Computed values

YSc2N3 [P-3m1], -2% biaxial strain in the (10-10) plane; PBEsol; N(E) within ~0.2 eV of EF: 0.034 states/eV per atom; strain energy Es: 14.23 meV/atom; average in-plane stress (tensile positive): -9.439 GPa
ZnCuO2 [P-4m2, no. 115], (001) in-plane biaxial strain of +3%; PBE; N(E) within ~0.2 eV of EF: 0.666 states/eV per atom
NiPdPtFe [Pmmm, no. 47]; PBE; N(E) within ~0.2 eV of EF: 0.870 states/eV per atom; avg. Fermi velocity vF: 2.972 10⁵ m/s; spin polarization near EF: -58.76 %; maximum spin magnetic moment on a single atom: 3.185 μB
TiTaSiGe [Pmmm], -1% uniaxial strain along [100]; PBE; N(E) within ~0.2 eV of EF: 0.473 states/eV per atom; strain energy Es: 0.787 meV/atom; uniaxial stress σ (positive in tension): -1.423 GPa
ZrHf3Si4 [Pmm2], on the lattice of ZrTi3Si4; PBE; N(E) within ~0.2 eV of EF: 0.380 states/eV per atom
GaNi3Mg2 [R-3m, no. 166], +3% axial strain in the [1-100] direction; LDA; N(E) within ~0.2 eV of EF: 0.456 states/eV per atom; strain energy Es: 6.859 meV/atom; uniaxial stress σ (positive in tension): 5.550 GPa
Hf3BC2 [I4/mmm, no. 139], P = 12 GPa; PBEsol; N(E) within ~0.2 eV of EF: 0.257 states/eV per atom
NiB [Pnma, no. 62]; TPSS; N(E) within ~0.2 eV of EF: 0.387 states/eV per atom
NbO2, sheet; r²SCAN; N(E) within ~0.2 eV of EF: 0.742 states/eV per atom
AgZr3 [Pm-3m, no. 221], (001) biaxial strain, ε∥ = -1.5%, ε⊥ = 0; AM05; N(E) within ~0.2 eV of EF: 1.259 states/eV per atom; avg. Fermi velocity vF: 2.942 10⁵ m/s; strain energy Es: 6.284 meV/atom; average in-plane stress (tensile positive): -3.699 GPa
AlGa2Sb3 [C2/m, no. 12], (001) in-plane biaxial strain of -1%; r²SCAN; N(E) within ~0.2 eV of EF: 0.336 states/eV per atom; strain energy Es: 2.108 meV/atom; average in-plane stress (tensile positive): -1.278 GPa
Si2CGe [Cm], +2.4% shear strain between [010] and [001]; GFN1-xTB (tight binding); N(E) within ~0.2 eV of EF: 0.051 states/eV per atom; strain energy Es: 2.034 meV/atom; shear stress σs: 1.668 GPa
SnSi3C2Ge2 [Pm, no. 6]; optB88-vdW; N(E) within ~0.2 eV of EF: 0.275 states/eV per atom
Sc2PN [P4/mmm]; WC; N(E) within ~0.2 eV of EF: 0.081 states/eV per atom
VCrTe4 [P2/m, no. 10], shear strain of +5.4% between the [010] and [001] directions; vdW-DF-cx; N(E) within ~0.2 eV of EF: 0.739 states/eV per atom; spin polarization near EF: 67.93 %; maximum spin magnetic moment on a single atom: 2.727 μB; strain energy Es: 5.603 meV/atom; shear stress σs: 1.294 GPa
NiCoGeSi [Pmm2, no. 25], (010) biaxial strain, ε∥ = +2.4%, ε⊥ = 0; WC; N(E) within ~0.2 eV of EF: 0.451 states/eV per atom; avg. Fermi velocity vF: 3.437 10⁵ m/s; spin polarization near EF: -40.98 %; maximum spin magnetic moment on a single atom: 0.366 μB
beta-MoGe2; LDA; N(E) within ~0.2 eV of EF: 0.252 states/eV per atom; avg. Fermi velocity vF: 4.143 10⁵ m/s
NbTeF2 [P4/mmm, no. 123], (001) in-plane biaxial strain of +1.2%; LDA; N(E) within ~0.2 eV of EF: 0.545 states/eV per atom; avg. Fermi velocity vF: 4.792 10⁵ m/s; strain energy Es: 4.434 meV/atom; average in-plane stress (tensile positive): 2.938 GPa
ordered PtGe0.5Si0.5 [Pmn21, no. 31], P = 20 GPa; PBE; N(E) within ~0.2 eV of EF: 0.222 states/eV per atom
PtPdSi2 [Pmc21]; PW91; N(E) within ~0.2 eV of EF: 0.250 states/eV per atom
PdTiGe [P4/nmm, no. 129], constrained to the MoPdGe lattice; PBEsol; N(E) within ~0.2 eV of EF: 0.798 states/eV per atom
Co6VTa [P-6m2, no. 187], P = 12 GPa; PBEsol; N(E) within ~0.2 eV of EF: 0.865 states/eV per atom
ordered W0.5Mo0.5N [P-3m1, no. 164]; WC; N(E) within ~0.2 eV of EF: 0.448 states/eV per atom; avg. Fermi velocity vF: 7.222 10⁵ m/s
TaVSe4 [P-6m2, no. 187], (0001) biaxial strain, ε∥ = +1.6%, ε⊥ = 0; PBE+D3(BJ); N(E) within ~0.2 eV of EF: 0.638 states/eV per atom; spin polarization near EF: -23.61 %; maximum spin magnetic moment on a single atom: 0.882 μB; strain energy Es: 5.954 meV/atom; average in-plane stress (tensile positive): 3.130 GPa
In2CuGeO6 [P-6m2, no. 187]; PBE (remark: doubtful); N(E) within ~0.2 eV of EF: 0.121 states/eV per atom; spin polarization near EF: 29.94 %
CsCl-type GaNi; PBE; N(E) within ~0.2 eV of EF: 0.449 states/eV per atom; avg. Fermi velocity vF: 6.794 10⁵ m/s; GH: 41.08 GPa; E_VRH: 113.0 GPa; C11: 171.1 GPa; C12: 142.3 GPa
ZrVW [Imma]; LDA; N(E) within ~0.2 eV of EF: 1.079 states/eV per atom
SiC [P63/mmc, no. 194]; PBE+D3(BJ); N(E) within ~0.2 eV of EF: 0.116 states/eV per atom
ZrN [P63/mmc]; PBEsol; N(E) within ~0.2 eV of EF: 0.265 states/eV per atom
SnSiGe2 [P63mc], +0.8% biaxial strain in the (0001) plane; LDA; N(E) within ~0.2 eV of EF: 0.044 states/eV per atom
Cu2Sc [I4/mmm, no. 139]; PBEsol; N(E) within ~0.2 eV of EF: 0.385 states/eV per atom; avg. Fermi velocity vF: 5.022 10⁵ m/s; melting temperature: 1062 K [expt.: melting point 1263 K]
LaTe [Fm-3m, no. 225], constrained to the LaSe lattice; PBEsol; N(E) within ~0.2 eV of EF: 0.548 states/eV per atom; avg. Fermi velocity vF: 7.821 10⁵ m/s; C11: 334.9 GPa; C12: 24.72 GPa; C44: -1.15 GPa